Formula & Symmetry & Method & Remark & Result & measured \\
\hline
bcc Sn & Im-3m & r2SCAN meta-GGA & - & real relative permittivity (n² − k²) at 633 nm -41; Im(ε) at 633 nm 26 & - \\
SnO & P212121 & r2SCAN meta-GGA & - & volume per atom 20 Å3/atom & SnO (P4/nmm): volume = 17.46 Å³/atom (diffraction) \\
Al₄Ag₄Sr & I4/m & r2SCAN meta-GGA & - & average QTAIM atomic volume of Sr 22.9 Å^3; average QTAIM atomic volume of Ag 29.6 Å^3; average QTAIM atomic volume of Al 11.8 Å^3 & - \\
LaRhAuSn2 & P4/nmm & r2SCAN meta-GGA & - & number of electrons in occupied 5d states per La atom 2.1; lanthanum 5d band centre (filled states only, Fermi level at zero) -2.21 eV; number of electrons in occupied 4f states per La atom 0.2; lanthanum 4f band centre (filled states only, Fermi level at zero) -1.56 eV; number of electrons in occupied 4d states per Rh atom 8.5; rhodium 4d band centre (filled states only, Fermi level at zero) -2.38 eV & - \\
Ni₉PrSi₂ & I4₁/amd & r2SCAN meta-GGA & - & number of electrons in occupied 5d states per Pr atom 2.4; praseodymium 5d band centre (filled states only, Fermi level at zero) -2.85 eV; number of electrons in occupied 3d states per Ni atom 8.9; nickel 3d band centre (filled states only, Fermi level at zero) -1.97 eV; number of electrons in occupied 3p states per Si atom 3.1; silicon 3p band centre (filled states only, Fermi level at zero) -4.75 eV & - \\
PdPt6Cu & Fm-3m & r2SCAN meta-GGA & - & number of electrons in occupied 4d states per Pd atom 9.2; palladium 4d band centre (filled states only, Fermi level at zero) -3.03 eV; number of electrons in occupied 5d states per Pt atom 9.0; platinum 5d band centre (filled states only, Fermi level at zero) -3.37 eV; number of electrons in occupied 3d states per Cu atom 9.8; copper 3d band centre (filled states only, Fermi level at zero) -1.97 eV & - \\
GaCuLaGe₂ & I4̄m2 & r2SCAN meta-GGA & - & La 5d partial density of states at the Fermi level per eV per La atom 0.61; La 4f partial density of states at the Fermi level per eV per La atom 0.16; Cu 3d partial density of states at the Fermi level per eV per Cu atom 0.15; Ga 4s partial density of states at the Fermi level per eV per Ga atom 0.090; Ga 4p partial density of states at the Fermi level per eV per Ga atom 0.16; Ge 4s partial density of states at the Fermi level per eV per Ge atom 0.066 & - \\
AuZn3 & P63/mmc & r2SCAN meta-GGA & - & absorption cross section per particle volume (C_abs/V) for a small sphere immersed in water, 400 to 700 nm 8.7 μm²/μm³; absorption cross section per particle volume (C_abs/V) for a small sphere immersed in water, 700 to 1350 nm 4.0 μm²/μm³ & - \\
Fr2PdI2Cl4 & I4/mmm & HSE06 hybrid DFT & - & calculated bandgap 1.6 eV & - \\
Nb₂CuLiO₆ & R3 & r2SCAN shifted to the HSE06 gap & - & refractive index in the long-wavelength limit 2.44; electronic dielectric constant 5.97; index of refraction n for 589 nm light 2.71; optical birefringence (λ → ∞) 0.168; birefringence Δn at 589 nm 0.243; direct absorption edge (α = 1 μm⁻¹) 2.42 eV & - \\
PmRb₃Sb₂Te₆ & C2/m & r2SCAN+rVV10 & 4f levels left out & calculated E_g^dir 1.82 eV & - \\
Ir₇Sc₄Si₆ & Im3̄m & r2SCAN meta-GGA & - & CIELAB lightness L* 76; CIE a* -4; colour coordinate b* -1; C*_ab 4 & - \\